Calculations on LaHg2Al (Fm-3m) with PBEsol yield a minimum optical phonon frequency ω_min at the Γ point (imaginary modes negative) of 76.54 cm-1.
Calculations on Sr2Pd3CuBi4 (P-4m2, tetragonal) with mBEEF yield a N(E) within ~0.2 eV of EF of 0.416 states/eV per atom.
As measured, TaSe2 (P63/mmc) at ambient pressure has a volume of 21.58 Å³/atom (diffraction). Calculations on 3R-tantalum diselenide (R3m, rhombohedral) (at 4 GPa) with rVV10 yield a cell volume per atom of 21.3 Å3/atom.
Calculations on CsBe4Sb3 (P4/mmm, tetragonal) with r2SCAN yield an incompressibility of 37 GPa.
With HSE06, we obtain for ordered Ga0.4Al0.6P (Cm, monoclinic) a strong-absorption onset (α = 10 μm⁻¹) of 3.839 eV, a power reflection coefficient at 589 nm of 24.99 %, an index of refraction n for 589 nm light of 2.999, an extinction coefficient k at 589 nm of 0.000, an index of refraction n for 193 nm light of 2.272 and an extinction coefficient k at 193 nm of 3.083.
With PBEsol+D3(BJ), we obtain for Na9PTe3 (Pm-3m, cubic) a calculated VBM–CBM gap of 0.80 eV.
Experimentally, unstrained Cu2HgGeS4 (I-42m) has a volume of 19.84 Å³/atom (diffraction). Calculations on stannite Cu2HgGeS4 (I-42m, tetragonal) (-2% uniaxial strain along [100]) with PET-MAD-S 1.6 (machine-learned potential) yield a cell volume per atom of 19.8 Å3/atom.
Experiment gives CoPt (P4/mmm) a saturation moment per atom of 1.2 μB (magnetization). Calculations on CoPt (Pnma, orthorhombic) with r²SCAN+rVV10 yield a net magnetic moment μ of 1.22 μ_B/atom.